DFT results

Zr$_4$SSe$_7$, nanosheet, +1.5% in-plane biaxial strain / PBE / mean distance to the nearest neighbour 2.678 Å / height between the outermost atoms 3.167 Å / shortest distance from S to its first shell of neighbours 2.578 Å / longest distance from S to its first shell of neighbours 2.581 Å
Zn$_3$PAs (P-6m2, hexagonal) / SevenNet-l3i5 (machine-learned potential) / shear modulus (Hill average) 22.12 GPa / Young's modulus (Hill average) 59.85 GPa / elastic constant C11 109.4 GPa / elastic constant C12 62.76 GPa / elastic constant C13 32.44 GPa / elastic constant C33 135.1 GPa
MnFe$_2$Ni$_9$ (P-3m1, trigonal), +3% equibiaxial strain in (0001) / r²SCAN / density of states within about 0.4 eV of the Fermi level 0.556 states/eV per atom / spin polarisation near the Fermi level -45.03 % / largest spin moment on one atom 3.664 μB
Al₂GaInO₆ (R3, No. 146), (101̄0) plane strained biaxially by -3.6% / PBE (remark: doubtful) / hole mass (harmonic mean over directions) 1.565 m_e
Zr$_6$FeTe$_2$ (P-62m, hexagonal), -1.5% equibiaxial strain in (0001) / PET-OMat-S (machine-learned potential) / volume 21 Å³/atom
AlB$_7$P$_8$ (Pmm2, orthorhombic) / GFN1-xTB (tight binding) / volume 17 Å³/atom
NiAs-type CrAs / LDA (remark: doubtful) / mean Fermi velocity 3.308 10⁵ m/s
Ru$_3$Co$_2$Cu (Pm, monoclinic), ε = -3% along [010], all other strain components zero / PBE / density of states within about 0.2 eV of the Fermi level 1.261 states/eV per atom / spin polarisation near the Fermi level -18.98 % / largest spin moment on one atom 1.293 μB / energy relative to the unstrained cell 14.69 meV/atom / uniaxial stress, positive in tension -13.20 GPa
Cu$_2$Te (I4$_1$/amd, tetragonal) / PBE / density 6.756 g/cm³ / mean distance to the nearest neighbour 2.514 Å / shortest distance from Cu to another atom 2.514 Å; vs experiment: Cu2Te (hexagonal, P6/mmm): density 7.27 g/cm³
CdZnF$_4$ (Cmmm, orthorhombic), at 12 gigapascals / PBEsol (remark: without LO-TO splitting) / highest zone-center phonon frequency 572 cm-1
senarmontite (Sb$_2$O$_3$), (001) in-plane biaxial strain of +1%, no out-of-plane cell relaxation / rev-vdW-DF2 / mean electron effective mass 0.58 m_e
TiSn$_2$S$_6$, nanosheet / WC / ionization energy 6.4 eV
PtMoSe$_4$ (P-3m1, trigonal) / rev-vdW-DF2 / lattice constant a 3.573 Å / lattice constant c 11.45 Å / density 7.962 g/cm³ / mean distance to the nearest neighbour 2.546 Å
GeSi$_2$C$_2$Sn (Imm2, orthorhombic) / PET-OMat-S (machine-learned potential) / volume 15 Å³/atom
ScPb$_2$SbO$_6$ (P4/mmm, tetragonal), +1.2% equibiaxial strain in (100) / HSE06 / calculated smallest direct gap 3.344 eV
zinc-blende NbN (F-43m) / r²SCAN / volume 13 Å³/atom; vs experiment: NbN (Fm-3m): volume 10.57 Å³/atom (diffraction)